DFT-LDA gives Y2CuGe in Amm2 (remark: doubtful: it includes the strain energy of another functional's geometry) an E<sub>form</sub> of -0.60 eV/atom.
r²SCAN predicts that HgBe3Se4 in P-43m has a V/N of 20.0 Å³ per atom.
PBE0-1/3 predicts that orthorhombic Cu<sub>2</sub>SiS<sub>3</sub> in Cmc2<sub>1</sub> (-1% biaxial strain in the (001) plane) (remark: without LO-TO splitting) has an ω<sub>max</sub>(Γ) of 595 cm-1.
rev-vdW-DF2 gives 2H-tungsten(IV) sulfide (-1% uniaxial strain along [1-100]) an E<sub>strain</sub> of 1.459 meV/atom and an applied uniaxial stress (σ > 0 for tension) of -2.358 GPa.
GGA-PBEsol predicts that cubic Ca<sub>2</sub>NiPd in Fm-3m (on the lattice of Ca2PtPd) has a lowest ω<sub>opt</sub>(Γ) (< 0 if imaginary) of 75.54 cm-1.
PET-OMat-S (machine-learned potential) gives monoclinic Mg<sub>2</sub>Cd<sub>3</sub>Se<sub>5</sub> in Cm an E<sub>form</sub> of -0.87 eV/atom.
GGA-PBEsol gives Ca2MgSe3 in Immm a polycrystalline transverse sound velocity of 2.968 km s⁻¹ and a θ<sub>D</sub> from the mean sound velocity of 341.3 K.
GGA-PBEsol predicts that cubic RbKO in F-43m has a VRH shear modulus G of 10.12 GPa, a polycrystalline Young's modulus (Hill) of 27.17 GPa, a C<sub>11</sub> of 64.07 GPa, a C<sub>12</sub> of 11.16 GPa and a C<sub>44</sub> of 4.61 GPa.
r²SCAN predicts that trigonal InSc<sub>3</sub>N<sub>2</sub>As<sub>2</sub> in P3m1 has a V/N of 20.5 Å³ per atom.
vdW-DF2 gives Gd2S3-type Sc2O3 in Pnma a V/N of 11.1 Å³ per atom. In experiments on Sc2O3 (Ia-3), the volume is 11.96 Å³/atom (diffraction).
optB88-vdW predicts that cubic Hf<sub>3</sub>Sn in Pm-3n has a density of electronic states g(E) within roughly 0.4 eV on either side of the Fermi level of 1.131 states/eV per atom.
MACE-MPA-0+D3(BJ) (machine-learned potential) predicts that monoclinic BaSr<sub>5</sub>S<sub>2</sub>Se<sub>4</sub> in Cm has a K<sub>0</sub> of 46 GPa.
SevenNet-0 (machine-learned potential) gives Mo3Cr in Immm (-1% biaxial strain in the (001) plane) (remark: without LO-TO splitting) an ω<sub>max</sub>(Γ) of 198 cm-1.
PET-MAD-S 1.6 (machine-learned potential) gives trigonal Ti<sub>3</sub>TaIn<sub>2</sub> in P-3m1 (remark: without LO-TO splitting) an ω<sub>max</sub>(Γ) of 275 cm-1.
GGA-PBEsol gives orthorhombic HfTaV<sub>2</sub>C<sub>4</sub> in Cmmm a θ<sub>D</sub> from the mean sound velocity of 684.1 K.
MGGAC predicts that orthorhombic sodium hydroselenide in Ama2 (remark: doubtful) has a harmonic mean of the directional hole effective masses of 1.587 m_0.